DFT results

MACE-MPA-0 (machine-learned potential) predicts that BiCl6Cs2Cu (space group P4/mmm) has a lowest optical phonon at the zone centre (negative if imaginary) of -98.65 cm⁻¹.
PBEsol gives K2NbO6Ta (space group Pm) (-2.25% isotropic strain within the (001) plane) an energy relative to the unstrained cell of 13.75 meV/atom and a mean in-plane stress, positive in tension of -7.955 GPa.
PBEsol predicts that Si5C4Ge (space group I-4m2) (+1.5% uniaxial strain along [001], other dimensions held) (remark: doubtful: the k-mesh, or the interpolation on it, may be too coarse) has a density of states within about 0.2 eV of the Fermi level of 0.137 states/eV per atom.
rVV10 gives CrPtS4 (space group P2/m) (+2% isotropic strain within the (100) plane) a lattice constant a of 4.999 Å, a lattice constant b of 3.620 Å, a lattice constant c of 6.207 Å, a density of 5.548 g/cm³, a mean distance to the nearest neighbour of 2.417 Å and a shortest distance from Cr to its first shell of neighbours of 2.409 Å.
r2SCAN gives In4N5Y (space group I4/mmm) a formation energy of -0.33 eV/atom.
PBEsol gives PdPtSi2 (space group P21/m) (-1% strain applied along the [100] axis) a lattice constant a of 5.515 Å, a lattice constant b of 3.547 Å, a lattice constant c of 5.992 Å, a density of 10.13 g/cm³, a mean distance to the nearest neighbour of 2.421 Å and a shortest distance from Pt to its first shell of neighbours of 2.425 Å.
revPBE predicts that Al2NiRu (space group P4/mmm) (+1.5% [100]/[001] shear strain) has a density of states within about 0.2 eV of the Fermi level of 0.344 states/eV per atom and a mean Fermi velocity of 5.324 10⁵ m/s.
SevenNet-0 (machine-learned potential) gives GeSi3Ti2 (space group C2) (+2.25% [100]/[010] shear strain) an energy relative to the unstrained cell of 1.204 meV/atom and a shear stress of 1.169 GPa.
PBE predicts that silicon(IV) oxide (space group I41/amd) has a lowest optical phonon at the zone centre (negative if imaginary) of 333.7 cm⁻¹.
r2SCAN+rVV10 gives AlBInN3 (space group Cmcm) a mean electron effective mass of 0.32 m_e.
PBE+D3(BJ) predicts that Mo2SSe3 (space group P3m1) (+1.2% strain applied along the [0001] axis) has a hole mass (harmonic mean over directions) of 1.262 m_e, an energy relative to the unstrained cell of 0.367 meV/atom and a uniaxial stress, positive in tension of 0.716 GPa.
PBE+D3(BJ) gives GaB3N2P2 (space group Imm2) (+0.8% biaxial strain in the (010) plane) a calculated band gap of 1.36 eV.
r2SCAN gives Fe3Ni5Pt4 (space group Pmmm) (-1.2% strain applied along the [001] axis) a net magnetic moment of 1.29 μB/atom.
PET-OMat-S (machine-learned potential) predicts that AlGaN3Sc (space group I4mm) has a lowest optical phonon at the zone centre (negative if imaginary) of 98.56 cm⁻¹.
PBEsol predicts that hcp elemental iron (+0.5% isotropic strain within the (0001) plane) has a volume of 9.9 Å³/atom. Experiment gives unstrained Fe (Im-3m) a volume of 11.76 Å³/atom (298 K, diffraction).
HSE06@PBE gives Al3As4Ga (space group Amm2) (+2.4% biaxial strain in (100), no Poisson relaxation) a calculated smallest direct gap of 1.542 eV. Measurements on unstrained Ga0.25Al0.75As (alloy, F-43m) find a smallest direct gap of 2.42 eV (300 K, Schottky barrier photoresponse).
HSE06@PBE gives a nanosheet of Ga3H2N3 (remark: doubtful) an ionization energy of 2.72 eV.
SevenNet-l3i5 (machine-learned potential) predicts that InAl2Sb3 (space group I-4m2) (on the lattice of GaAl2Sb3) (remark: without LO-TO splitting) has a highest zone-center phonon frequency of 324 cm-1.
PET-OMAD-S (machine-learned potential) gives Ir5Sn7 (space group I4mm) (-4.5% isotropic strain within the (001) plane) an energy relative to the unstrained cell of 84.30 meV/atom and a mean in-plane stress, positive in tension of -16.54 GPa.
LDA gives Cu2NiZn (space group P4/mmm) a volume of 11.0 Å³/atom. Experiment gives it a volume of 12.01 Å³/atom (diffraction).
MACE-MPA-0 (machine-learned potential) predicts that delta′-niobium(III) nitride (space group P63/mmc) (+1.6% isotropic strain within the (0001) plane) has a volume of 11.1 Å³/atom. As measured, unstrained NbN (P63/mmc) has a volume of 10.55 Å³/atom (diffraction).
PBE gives CoFe (space group Imma) a volume of 11.4 Å³/atom. Experiment gives CoFe (Pm-3m) a volume of 11.66 Å³/atom (diffraction).
PBEsol gives CoMn (space group R-3m) (remark: doubtful) a volume of 10.1 Å³/atom.
PBEsol predicts that Cd3Mg4S4Se3 (space group R3m) (-2.4% biaxial strain in the (11-20) plane) has a volume of 24.4 Å³/atom.
revPBE gives Mo2W (space group Fmmm) a volume of 16.1 Å³/atom.
PBEsol gives N11Si6Y3 (space group P4bm) (+1% isotropic strain within the (001) plane) an energy relative to the unstrained cell of 2.561 meV/atom and a mean in-plane stress, positive in tension of 3.570 GPa.
PBE gives Co3FeS8 (space group R-3) (+2% biaxial strain in (0001), no Poisson relaxation) a net magnetic moment of 0.25 μB/atom.
PBEsol predicts that Al2Ga2O8Si (space group C2/m) (-1.6% isotropic strain within the (001) plane) has a calculated smallest direct gap of 3.310 eV.
LDA gives As2O7W (space group P21/c) (+2.4% biaxial strain in (010), no Poisson relaxation) a calculated band gap of 2.71 eV.
PBE predicts that MoN2Ru (space group Cmc21) has a volume of 10.1 Å³/atom.
PW91 gives CuMg4O5 (space group I4/mmm) (remark: doubtful: it includes the strain energy of another functional's geometry) a formation energy of -2.32 eV/atom.
MACE-MPA-0 (machine-learned potential) gives zinc-blende SiGe (space group F-43m) a shear modulus (Hill average) of 42.90 GPa, a Young's modulus (Hill average) of 108.1 GPa and an energy relative to the P3m1 structure of 10.22 meV/atom.